DFT results

* Pt, B_i[0] center, 27-atom simulation cell, with respect to the elemental phases: PET-MAD-S 1.6 (machine-learned potential) E_form -0.7 eV
* HfZr3O8 [P1]: MACE-MPA-0 (machine-learned potential) Voigt–Reuss–Hill shear modulus 94.65 GPa, Hill-averaged Young's modulus 245.3 GPa, maximum zone-centre phonon frequency ω_max of the modelled cell 673.5 cm^-1, alloy formation enthalpy from the Pca21 parent compounds HfO2 and ZrO2 1.299 meV atom⁻¹, ν (Hill average) 0.296, vL (polycrystal) 6.894 km s⁻¹
* PtNiSi2 [Pmc21]: DFT (PBEsol) atomic volume 13 Å^3/atom
* sulvanite-type Cu3TaS4 [P-43m], V_Ta[0] center, 32 atoms/cell: DFT (r2SCAN) total magnetic moment per cell 0.999 Bohr magnetons, maximum spin magnetic moment on a single atom 0.122 Bohr magnetons
* KFeF3 [I4/mcm], V_K[0] center, 30-atom simulation cell, with respect to the elemental phases: DFT (r2SCAN) (remark: doubtful: it includes the strain energy of another functional's geometry) E_form 1.3 eV
* rock salt HfC, (001) surface, 11.6 Å thick: r2SCAN+SOC mean density of states in a window of roughly ±0.2 eV centred on EF 0.124 states/eV per atom
* CuAl2-type CrSb2 [I4/mcm], (101) surface, 4.2 Å film: DFT (PBEsol) E_vac − EF 4.0 eV
* BaMoP2O8 [C2/m]: DFT (PBEsol) mean density of states in a window of roughly ±0.4 eV centred on EF 0.244 states/eV per atom, spin polarization near the Fermi level 99.19 %, maximum spin magnetic moment on a single atom 1.665 Bohr magnetons; vs observed: ordered moment = 1.42 μB (for Mo, with a calculated covalent form factor, at 1.5 K, by neutron diffraction, on a powder)
* V2MoO8 [Cm], freestanding sheet, 1 ML: rVV10 (remark: doubtful) electron affinity 7.3 eV
* Ga5AlAs6 [R3], As_Ga[0] center (site 3 of 3), 48 atoms/cell: PBE+D3(BJ) maximum spin magnetic moment on a single atom 0.000 Bohr magnetons
* YAl3P4 [Cm]: MACE-MPA-0 (machine-learned potential) heat of formation -0.6 eV/atom
* W3S5Te [Cm]: PBE+D3(BJ) atomic volume 19 Å^3/atom
* GeSi3 [P-4m2], V_Si[0] center (next to 4 Si), supercell of 64 atoms, under silicon-rich conditions: DFT (PBEsol) E_form 3.5 eV
* CaCu5 [P6/mmm], V_Ca[0] center, supercell of 36 atoms, under copper-rich conditions: PET-MAD-S 1.6 (machine-learned potential) E_form 2.1 eV
* Al3As2Sb [Imm2], (010) surface, 12.4 Å thick: DFT (PBEsol) mean nearest-neighbour (NN) spacing 2.486 angstrom, geometric slab thickness excluding atomic radii 10.82 angstrom, minimum interatomic distance 2.452 angstrom
* 3R-WS2 [R3m], freestanding sheet, 2 layers thick: PBE+D3(BJ) cleaving energy 0.6 J/m^2